Calculated properties

When orthorhombic LiRh₂Zn₃ (Cmmm, #65) is calculated with r²SCAN+rVV10, the shear modulus is 59 GPa and the Young's modulus is 154 GPa. We ran r²SCAN+rVV10 on tetragonal Cs₂In₇Sb (P-4m2, #115) and found that its bulk modulus is 31 GPa. When hexagonal La₅CuBi₃ (P6₃/mcm, #193) is calculated with DFT (PBEsol), the net moment is 0.00 μB per atom. We ran DFT (r2SCAN) on orthorhombic Ca₃AuN (Pnma, #62) and found that its bulk modulus is 59 GPa. When SrAgP (P63/mmc) is calculated with DFT (r2SCAN), the density is 5.38 g/cm³, the energy above competing phases is -56 meV/atom and the cohesive energy is 3.58 eV/atom. When PrNi (Cmcm) is measured, the volume is 22.06 Å³/atom (diffraction). We ran DFT (r2SCAN) on CrB-type PrNi and found that its volume is 22.2 Å³ per atom. When orthorhombic BaTa₆O₁₆(001) (Amm2, #38) (another cut of the same face) is calculated with DFT (r2SCAN) (remark: may be polar), the surface energy is 1.24 J/m². When monoclinic zinc diarsenide is calculated with hybrid DFT (HSE06), the net moment is 0.00 μB per atom. We ran DFT (r2SCAN) on Ca2HgN (P63/mmc) and found that its bulk modulus is 43 GPa. We ran DFT (r2SCAN) on cubic MgRh₂Sb (Fm-3m, #225) and found that its energy of formation is -0.54 eV per atom. When trigonal Zr₃₆Be (P-3m1, #164) (non-spin-polarized) is calculated with DFT (r2SCAN), the calculated band gap is 0.00 eV. We ran the study of a defect (r²SCAN+rVV10, along one configuration coordinate) on Cr on Cu's site in Cu2Ga2Te3S (C2) and found that its width of the defect's emission band at half its height, at 300 K is 0.17 eV. We ran DFT (r2SCAN) on Ca5Au4 (P21/c) and found that its net moment is 0.00 μB per atom. We ran r²SCAN+rVV10 on rhombohedral HfBr (R-3m, #166) and found that its exfoliation energy is 18.4 meV/Å² and its exfoliation energy without the dispersion term is 2.58 meV/Å². When trigonal LiAgTiF₆ (P-31c, #163) is calculated with hybrid DFT (HSE06), the calculated least direct gap is 4.19 eV. We ran r²SCAN+rVV10 on monoclinic Nb₂Te₂Se(100) (C2/m, #12) and found that its work function is 4.62 eV.